Computed values

Task: estimate the r2SCAN+rVV10 result for 3R-zirconium(II) chloride.
Answer: theoretical minimum direct band gap 1.57 eV

Task: estimate the r2SCAN0 result for PdSe [P42/mbc].
Answer: theoretical minimum direct band gap 1.74 eV

Q: What does an optimally tuned hybrid with spin-orbit coupling give for P2S6Sn [R3] (lattice parameters and atomic positions from r2SCAN+rVV10)?
A: The theoretical minimum direct band gap is 2.72 eV.

Q: What does r2SCAN+D3 give for cesium hexaiodostannate(IV) [Fm-3m]?
A: The theoretical minimum direct band gap is 0.34 eV.

Task: estimate the PBE0 result for YAB (YAl3(BO3)4) [R32].
Answer: theoretical minimum direct band gap 8.23 eV
In experiments on YAl3(BO3)4 (R32), the optical gap is 7.5 eV (ultraviolet transmission cutoff).

Task: estimate the vdW-DF3-opt2 result for ISSc [Pmmn].
Answer: theoretical minimum direct band gap 1.60 eV

Q: What does HSE06 with spin-orbit coupling give for SrGa2S4 [Fddd] (on the r2SCAN structure)?
A: The theoretical minimum direct band gap is 3.99 eV.

Task: estimate the G0W0 from r2SCAN result for marcasite-type osmium diphosphide (structure from r2SCAN relaxation).
Answer: theoretical minimum direct band gap 1.51 eV